According to r2SCAN, silver metasilicate in P2$_1$/c, monoclinic has a ΔE$_f$ of -1.48 eV atom⁻¹.
At the HSE06 level, Ga$_2$S$_2$Se in I4$_1$md, tetragonal shows a computed band gap of 3.48 eV.
According to PBEsol, V$_2$Ni in Fmmm, orthorhombic has a volume per atom of 11.9 A^3/atom.
According to HSE06, lead antimonate in C2/m, monoclinic has a volume per atom of 18.4 A^3/atom. As measured, Pb2Sb2O7 (Fd-3m) has a volume of 12.78 Å³/atom (diffraction).
According to PET-MAD-S 1.6 (machine-learned potential), cubic dicalcium silicide (+4.5% strain along [001], no Poisson relaxation) has a total energy per atom referenced to zero strain of 16.74 meV per atom and a stress along the uniaxial loading direction (positive for tension) of 3.820 GPa.
According to PBE0, Mg$_4$STe$_3$ in Cm, monoclinic (-1% isotropic strain within the (001) plane) has a computed band gap of 3.45 eV.
According to r2SCAN+rVV10, CoRhFeGa in Pmmm, orthorhombic has a volume per atom of 12.5 A^3/atom.
According to HSE06+D3(BJ), Hf$_2$NbSe$_2$Te$_4$ in P3m1, trigonal (uniaxially strained by +1% along [11-20]) has a density of electronic states g(E) within roughly 0.2 eV on either side of the Fermi level of 0.331 states/eV per atom, a total energy per atom referenced to zero strain of 0.654 meV per atom and a stress along the uniaxial loading direction (positive for tension) of 0.864 GPa.
According to HSE06, CdSc$_2$SiN$_4$ in I-42m, tetragonal (at a pressure of 10 GPa) has a volume per atom of 12.4 A^3/atom.
According to HSE06, CrMo$_3$Ru$_2$ in R-3m, rhombohedral (+2.4% isotropic strain within the (11-20) plane) (remark: without LO-TO splitting) has a highest optical phonon frequency at Γ of 377 cm-1.
At the mBEEF level, NiCuZnAl in F-43m, cubic shows a computed band gap of 0.00 eV.
According to r2SCAN+D3(BJ), titanium tritelluride in P2$_1$/m, monoclinic (at a pressure of 8 GPa) has a computed band gap of 0.00 eV.
According to PBEsol, Li3VO4 in P-43m has a computed band gap of 3.84 eV. In experiments on Li3VO4 (Pmn21), the optical gap is 3.87 eV (single crystal, UV-visible transmission edge).
According to PET-OMAD-S (machine-learned potential), InGa$_2$Al$_2$P$_5$ in Imm2, orthorhombic has a bulk modulus of 77 GPa.
According to r2SCAN, YAlO$_2$S in P4mm, tetragonal (at the lattice parameters of BiAlO$_2$S) has a computed minimum direct energy gap of 3.754 eV.
At the HSE06 level, Ta$_2$NbSi$_6$ in C222, orthorhombic (remark: doubtful: it includes the strain energy of another functional's geometry) shows a ΔE$_f$ of -0.57 eV atom⁻¹.
According to SevenNet-0 (machine-learned potential), SrPtGe$_3$ in I4mm, tetragonal (at a pressure of 5 GPa) (remark: without LO-TO splitting) has a highest optical phonon frequency at Γ of 222 cm-1.
At the HSE06 level, Cs$_2$CaCdBi$_2$ in P-4m2, tetragonal shows a computed minimum direct energy gap of 0.796 eV.
At the MACE-MPA-0 (machine-learned potential) level, Ir$_2$CuZn in P4mm, tetragonal (uniaxially strained by +0.75% along [100]) shows a volume per atom of 13.7 A^3/atom.
According to HISS, Au$_2$MnGeS$_4$ in I-4, tetragonal (at the lattice parameters of Ag$_2$MnGeS$_4$) has a computed band gap of 1.73 eV.
According to GAM, CsSrCO$_3$F in P-6m2, hexagonal (remark: doubtful: it includes the strain energy of another functional's geometry) has a ΔE$_f$ of -2.32 eV atom⁻¹.
At the HSE06 level, InGaAs2 in I-42d shows a computed band gap of 0.74 eV. As measured, Ga0.5In0.5As (alloy, F-43m) has a band gap of 0.72 eV (polycrystal, 300 K, direct, n = 5e16 to 2.5e18 cm-3, photoconductivity).
According to r2SCAN, ZrTiAg$_2$Cu$_2$In$_2$ in P-4m2, tetragonal has a ΔE$_f$ of -0.11 eV atom⁻¹.
At the r2SCAN level, CsTbS$_2$ in P6$_3$/mmc, hexagonal shows a net spin moment of 1.50 μ_B/atom.
According to MACE-MPA-0 (machine-learned potential), SrMgAsBr in P4/nmm, tetragonal has a C11 of 42.93 GPa, a C12 of 22.89 GPa, a C13 of 15.95 GPa, a C33 of 36.64 GPa and a C44 of -3.16 GPa.
According to HSE06, MgMnCu4Si2S8 in Pm has a net spin moment of 0.31 μ_B/atom.
According to HSE06, Sr$_2$OTe in P4/nmm, tetragonal (at the lattice parameters of Ba$_2$OTe) has a computed minimum direct energy gap of 2.877 eV.
According to PBEsol, ScCuAg in I4mm, tetragonal has a computed band gap of 0.00 eV.
At the r2SCAN level, NiCuSn$_4$ in P4/mmm, tetragonal (strained +1.2% in shear between [110] and [001]) shows a mean NN distance of 2.718 Å, a minimum distance from Cu to its nearest neighbors of 2.753 Å and a maximum first-shell Cu–neighbour separation r$_{max}$ of 2.770 Å.
According to r2SCAN, Ba2AlSi3 in Imm2 has a density of electronic states g(E) within roughly 0.2 eV on either side of the Fermi level of 0.483 states/eV per atom, a direction-averaged ω$_p$ of 3.209 eV and a (ρλ)_avg over directions of 22.60 10⁻¹⁶ Ω m².
At the PBEsol level, Sc$_4$CB in P2/m, monoclinic (at the lattice parameters of Sc$_4$CN) shows a density of electronic states g(E) within roughly 0.2 eV on either side of the Fermi level of 1.039 states/eV per atom, a direction-averaged ω$_p$ of 2.908 eV and a (ρλ)_avg over directions of 14.01 10⁻¹⁶ Ω m².
At the GFN1-xTB (tight binding) level, SnSi9 in I-4 (on the lattice of GeSi9) shows a wavenumber of the lowest-lying optical phonon at the Brillouin zone centre (negative if imaginary) of 95.79 cm-1.